formula & space group & system & experiment & method & atomic volume [A^3/atom] \\
\hline
chromium niobium oxide (CrNb₂O₆) & P4₂/mnm & - & - & r2SCAN+U+rVV10 & 11 \\
cesium copper selenide (CsCu₃Se₂) & C2/m & - & - & r2SCAN+rVV10 & 21 \\
lithium zirconium arsenide (Li₂Zr₂As₃) & R3̄m & NM calculation & - & r²SCAN & 19 \\
chalcopyrite ZnGeP2 & I-42d & - & volume = 20.05 Å³/atom (diffraction) & r2SCANh & 20 \\
intermetallic NaSrBi₆ & Fm3̄m & - & - & r2SCAN+rVV10 & 31 \\
lanthanum lutetium sulfide (La₃LuS₆) & P2₁/c & NM calculation & - & r²SCAN & 26 \\
zinc nickel manganese fluoride (ZnNi₄Mn₇F₂₄) & P312 & - & - & r2SCAN+U & 12 \\
HgPdS2 & C2/m & - & - & r2SCAN+rVV10 & 21 \\